| formula | symmetry | case | theory | remark | calculated bandgap [eV] | experiment |
|---|---|---|---|---|---|---|
| Rb2RhO2 | C2/m, monoclinic | - | DFT-r2SCAN | - | 0.9 | - |
| Mg2MnP2 | Fdd2 | - | DFT-r2SCAN | - | 1.6 | - |
| KMgBi | P4/nmm, tetragonal | - | DFT-HSE06 | - | 1.1 | band gap = 0.02 eV (single crystal, 5.2 K, scanning tunnelling spectroscopy) |
| Ca3SiH2 | Pnma | - | evGW0 | - | 1.3 | - |
| Li4TiO4 | Cmcm | - | DFT-HSE06 | - | 6.5 | - |
| CsDyZnSe3 | Cmcm, orthorhombic | - | GW (G₀W₀@r2SCAN) | 4f levels left out | 3.8 | - |
| Rb2PdAs2 | Cmcm, orthorhombic | - | an optimally tuned hybrid with spin-orbit coupling | - | 1.8 | - |
| Sr3Mg3Sb4 | I-43d, cubic | - | DFT-HSE06 | - | 1.4 | - |
| TlB2F7 | P31, trigonal | - | DFT-r2SCAN | - | 6.8 | - |
| beta-SrCN2 | R-3m, rhombohedral | start: HSE06 | GW (G₀W₀@HSE06) | - | 5.9 | - |
| TlCuS | P4/nmm, tetragonal | - | DFT-HSE06 | - | 0.7 | - |
| Sr3Cd2As4 | C2/m, monoclinic | - | DFT-HSE06 | - | 0.0 | - |